Simulation summary

Q: What does r²SCAN+rVV10 give for chlorine replacing sulfur (Cl_S) in Ag2 Ge1 Hg1 S1 Te3 (Cm, monoclinic) (substitution level 1/4)?
A: The computed maximum bandgap in the neighbourhood of the Fermi energy is 0.307 eV and the computed ε(lowest unoccupied) − ε(highest occupied) is 0.000 eV.

Q: What does DFT (r2SCAN) give for Al8 Fe5 (I-43m, cubic)?
A: The cell length a is 8.776 angstrom.

Task: estimate the DFT-PBEsol result for gallium replacing aluminum (Ga_Al) (site 1 of 2) in Al2 As1 B4 N5 (Cm, monoclinic) (substitution level 1/8) (remark: doubtful: the cell isn't fully relaxed).
Answer: near-Fermi-level density of states (DOS, window half-width ≈ 0.4 eV) 0.048 states/eV per atom

Task: estimate the LAK result for Pt1 Sb1 Sr1 (P-6m2, hexagonal) (remark: doubtful).
Answer: near-Fermi-level density of states (DOS, window half-width ≈ 0.4 eV) 0.439 states/eV per atom

Task: estimate the DFT-PBEsol result for a film, in (110) orientation, of Al3 La1 Sc2 (film thickness ~12 Å, plane indexed on the ordered lattice, Zn replacing the outermost Al atoms).
Answer: WF 3.41 eV

Q: What does HSE06+D3(BJ) give for an atomically thin sheet of S4 Sn1 V1 (Pmn21, orthorhombic) (1L)?
A: The highest spin moment of any atom is 1.222 Bohr magnetons.

Task: estimate the DFT (r2SCAN) result for a neutral vacant magnesium site (Vac_Mg) (site 1 of 3) in Cr1 Mg6 Mn1 O8 (P4/mmm, tetragonal) (32-atom supercell, elemental reference states) (remark: doubtful).
Answer: formation energy E_f 1.61 eV

Q: What does r²SCAN+D3(BJ)-ATM give for an atomically thin sheet of Br2 C1 Y2 (R-3m, rhombohedral) (3-layer-thick film)?
A: The effective mass of electrons is 0.37 mₑ.

Task: estimate the HSE06+D3(BJ) result for Br substituting for F (site 6 of 6) in ZnAs2F12 (P-1) (1 in 36) (remark: doubtful: it includes the strain energy of another functional's geometry).
Answer: ΔE_sub 2.59 eV

Q: What does DFT (r2SCAN) give for ruthenium replacing cobalt (Ru_Co) in L21 TaCo2Al (substitution level 1/16)?
A: The near-Fermi-level density of states (DOS, window half-width ≈ 0.4 eV) is 0.217 states/eV per atom, the spin polarization near E_F is 97.10 %, the total spin magnetic moment of the cell is 15 Bohr magnetons and the highest spin moment of any atom is 1.244 Bohr magnetons.

Q: What does hybrid DFT (HSE06) give for H substituting for O (site 1 of 2) in hexagonal BaTiO3 (P63/mmc) (1 in 18)?
A: The computed maximum bandgap in the neighbourhood of the Fermi energy is 3.410 eV and the computed ε(lowest unoccupied) − ε(highest occupied) is 0.000 eV.
In experiments on undoped BaTiO3 (P4mm), the band gap is 3.25 eV.

Q: What does BEEF-vdW give for the (100) facet of ordered PdTeSe0.5S0.5 (P21, monoclinic) (12.2 Å thick film)?
A: The computed bandgap is 0.00 eV.

Q: What does DFT-PBEsol give for Ni3 Pd1 (C2/m, monoclinic)?
A: The magnetic moment per atom is 0.58 μ_B/atom.
Experimentally, Ni0.75Pd0.25 (alloy, Fm-3m) has a saturation moment per atom of 0.59 μB.

Q: What does DFT-PBEsol give for a neutral S vacancy (site 1 of 3) in Pb4Sn2S3Se3 (Pmm2) (24-atom cell, from the pure elements)?
A: The formation energy E_f is 2.12 eV.

Q: What does DFT (r2SCAN) give for silicon replacing germanium (Si_Ge) in Ca3 Ge4 Ru4 (I-43m, cubic) (substitution level 1/12)?
A: The cell length a is 7.546 angstrom, the average distance from the dopant site to its 4 nearest neighbors is 2.369 angstrom and the relative variation of the volume per atom is -0.538 %.

Q: What does DFT (r2SCAN) give for In1 La1 Pd1 (P-62m, hexagonal)?
A: The near-Fermi-level density of states (DOS, window half-width ≈ 0.2 eV) is 0.772 states/eV per atom.